DFT results

[DFT-PBEsol] C40 niobium disilicide: electronic density of states near the Fermi level (within about 0.2 eV) = 0.391 states/eV per atom
[PET-OMat-S (machine-learned potential)] Rb2MgThSe4 (P2/m): bulk modulus = 33 GPa
[DFT-r2SCAN] lanthanum iron silicide LaFeSi3 (I4mm): E_form = -0.5 eV atom⁻¹
[PBE0] Ga4BAs5 (R3m), uniaxial [11-20] strain of -1%: mean atomic volume = 21 Å^3/atom
[DFT-PBEsol] intermetallic WNi4 (I4/mmm), keeping the WRh4 lattice: frequency of the lowest Γ-point optical mode (negative values denote imaginary frequencies) = 61.51 cm⁻¹
[DFT-r2SCAN] Zn6TiO8 (Fm-3m): hole eff. mass (directional harmonic avg.) = 0.872 m0
[DFT-HSE06] intermetallic CrRh4CuGa2 (P4/mmm), at 10 gigapascals: mean atomic volume = 13 Å^3/atom
[DFT-HSE06] zinc monoxide (P4_2/mnm), uniaxial [001] strain of +2.4%: theoretical lowest direct bandgap = 2.405 eV; vs measured: unstrained ZnO (P63mc): band gap = 3.37 eV (300 K)
[DFT-HSE06] iridium germanide IrGe (P2_13): νH = 0.378, longitudinal wave speed cL in a polycrystal = 4.595 km s⁻¹, polycrystalline transverse sound velocity = 2.036 km s⁻¹, elastic Debye temperature θD = 281.7 K; vs measured: IrGe (orthorhombic MnP-type, Pnma): Debye temperature = 158 K (ceramic, calorimetric, low-temperature specific heat fit below 6 K)
[DFT-PBEsol] caesium magnesium bromide (P6_3/mmc) (remark: without LO-TO splitting): highest phonon wavenumber at q = 0 (without LO–TO splitting) = 329 cm⁻¹
[PET-OMAD-S (machine-learned potential)] cadmium zinc selenide CdZn3Se4 (R3m), +2.4% (11-20) biaxial strain: frequency of the lowest Γ-point optical mode (negative values denote imaginary frequencies) = 35.53 cm⁻¹
[DFT-PBEsol] cesium bismuth nitride CsBiN (C2/m): bulk modulus = 11 GPa
[mTASK] Ba4Cu2Sb3P (Cm): electronic density of states near the Fermi level (within about 0.2 eV) = 0.517 states/eV per atom
[PET-MAD-S 1.6 (machine-learned potential)] intermetallic SrLaAg2Bi2 (P-3m1): E_form = -0.7 eV atom⁻¹
[DFT-HSE06] intermetallic Zr2V2W3 (R-3m): E_form = 0.1 eV atom⁻¹
[PET-OMAD-S+D3(BJ) (machine-learned potential)] In7As2Sb5 (R3m): G_Hill = 20.92 GPa, aggregate Young's modulus Y (VRH) = 54.84 GPa, C11 = 80.99 GPa, C12 = 33.22 GPa, C13 = 29.96 GPa, C33 = 86.47 GPa